Calculated properties

DFT (PBEsol) run on orthorhombic ScSbO4 in Cmmm finished: theoretical minimum direct band gap = 1.604 eV
hybrid DFT (HSE06) run on 2H-NiBaO3, under biaxial strain of +3% in the (0001) plane, other dimensions fixed finished: theoretical minimum direct band gap = 3.212 eV
B1WC run on rhombohedral ThOHI in R-3m finished: theoretical minimum direct band gap = 4.286 eV
mTASK run on rhombohedral Sb2Se2Te in R-3m finished: theoretical minimum direct band gap = 1.119 eV
DD-RSH-CAM run on tetragonal SnAlCuS4 in I-4, constrained to the CuAlSnSe4 lattice finished: theoretical minimum direct band gap = 3.039 eV
DFT (r2SCAN) run on cubic Al3GaN4 in P-43m, +1.5% biaxial strain parallel to (111) finished: theoretical minimum direct band gap = 3.772 eV [experiment: Al0.75Ga0.25N (alloy, wurtzite, P63mc): band gap = 5.25 eV (film, 300 K, deep-UV photoluminescence)]
r2SCAN+D3(BJ)-ATM run on tetragonal BiBa2Na2Sb in P-4m2 finished: theoretical minimum direct band gap = 1.412 eV
r2SCAN+rVV10 run on Mg3VO4 in P2/c, -1.2% biaxial strain in the (100) plane finished: theoretical minimum direct band gap = 2.353 eV
DD-r2SCANH run on Al6PAs5 in C222, +0.75% biaxial strain in the (001) plane finished: theoretical minimum direct band gap = 2.196 eV
DFT (r2SCAN) run on orthorhombic InScYN3 in Imm2 finished: theoretical minimum direct band gap = 1.984 eV
r2SCANh run on triclinic Ba3As2P4N8O6 in P-1, uniaxial [001] strain of -2.4% finished: theoretical minimum direct band gap = 5.267 eV, elastic strain energy = 4.163 meV/atom, axial stress under uniaxial loading (tensile positive) = -4.059 GPa
r2SCANh run on tetragonal CdMgSe2 in P-4m2, constrained to the MgCdS2 lattice finished: theoretical minimum direct band gap = 3.066 eV
hybrid DFT (HSE06) run on rhombohedral ZnLaPO in R-3m finished: theoretical minimum direct band gap = 1.989 eV [experiment: ZnLaPO (P4/nmm): band gap = 1.5 eV (approximate)]
hybrid DFT (HSE06) run on cubic Al3GaSb4 in P-43m finished: theoretical minimum direct band gap = 1.323 eV
hybrid DFT (HSE06) run on orthorhombic HfTiZr2O8 in C222 finished: theoretical minimum direct band gap = 4.621 eV
v2-sregTM run on ZnIn2SnO6 in R3, +2.4% uniaxial strain along [0001] finished: theoretical minimum direct band gap = 1.524 eV
hybrid DFT (HSE06) run on rhombohedral NbTaRb2O6 in R3m, constrained to the K2TaNbO6 lattice finished: theoretical minimum direct band gap = 3.131 eV
r2SCAN+D3(BJ)-ATM run on Sr3Y2O6 in I4/mmm, on the lattice of Sr3Sc2O6 finished: theoretical minimum direct band gap = 3.816 eV
hybrid DFT (HSE06) run on hexagonal KAs4O6Br in P6/mmm, constrained to the KAs4O6Cl lattice finished: theoretical minimum direct band gap = 4.594 eV
optB88-vdW run on tetragonal La2GeMoO8 in I-4 finished: theoretical minimum direct band gap = 2.642 eV
B1WC run on Ca2MgBiAs in Cmc21 finished: theoretical minimum direct band gap = 1.621 eV
hybrid DFT (HSE06) run on tetragonal AcSBr in P4/nmm, uniaxial [001] strain of -2.4% finished: theoretical minimum direct band gap = 4.426 eV, elastic strain energy = 4.556 meV/atom, axial stress under uniaxial loading (tensile positive) = -1.895 GPa
HISS run on orthorhombic HfSe2 in Pnma finished: theoretical minimum direct band gap = 1.241 eV [experiment: HfSe2 (1T, P-3m1): smallest direct gap = 2.02 eV (reflectivity)]
DD-RSH-CAM run on trigonal Al3GaSc2N6 in P3m1 finished: theoretical minimum direct band gap = 3.694 eV